Pd4PtAg4 in I4/mmm was studied in HSE06, where its density of electronic states g(E) within roughly 0.2 eV on either side of the Fermi level equals 0.352 states/eV per atom. Within HSE06, MoSSe in Pnma is found to have a heat of formation of -0.39 eV atom⁻¹. CaMgAl in Imma was studied in HISS (remark: without LO-TO splitting), where its highest optical phonon frequency at Γ equals 329 cm⁻¹. CsKGeCl6 in F-43m was studied in r²SCAN, where its effective mass of electrons equals 0.59 mₑ. Within r²SCAN, tribarium silicate in P-43m is found to have an effective mass of electrons of 0.43 mₑ. Within DD-RSH-CAM, K3ClBr2 in P-3m1 (at 1.5 GPa) is found to have a theoretical direct band gap of 8.109 eV. Within r²SCAN, Na3AgAu2F6 in C2/m is found to have an average volume per atom of 14.9 Å³/atom. Cs2Fe4Se3S in Amm2 was studied in PBEsol, where its average volume per atom equals 20.0 Å³/atom. Within r²SCAN, CuSnBi in F-43m (at 1.5 GPa) is found to have a softest optical mode frequency at q = 0 (negative if unstable) of 79.73 cm⁻¹. ordered Ga0.5Al0.5N in Pmn2_1 was studied in LDA, where its average volume per atom equals 10.7 Å³/atom. Within r2SCAN+D4, Rb2Mg2H4ClF in I4/mmm is found to have an effective mass of electrons of 0.40 mₑ. Bi2AsN in P4/mmm (on the lattice of Y2AsN) was studied in TASK, where its density of electronic states g(E) within roughly 0.2 eV on either side of the Fermi level equals 0.187 states/eV per atom and its mean Fermi velocity ⟨vF⟩ equals 6.361 10⁵ m/s. MgMnPt2 in Pmmm (+2.25% uniaxial strain along [110], other dimensions held) was studied in r²SCAN, where its avg. NN distance rNN equals 2.739 Å, its d_min(Mg–first shell) equals 2.739 Å and its d_max from Mg to its first coordination shell equals 3.003 Å. Cs2SrCl4 in I4/mmm was studied in PBEsol+D3(BJ), where its theoretical bandgap equals 5.02 eV. Within r²SCAN, B3 zinc oxide (+3% uniaxial strain along [001]) is found to have a strain energy Es of 2.116 meV atom⁻¹ and an axial stress under uniaxial loading (tensile positive) of 1.877 GPa. In experiments on SrZn2P2 (P-3m1), the band gap is 1.7 eV (powder, diffuse reflectance). SrZn2P2 in P-3m1 was studied in SOGGA11-X, where its theoretical bandgap equals 3.08 eV.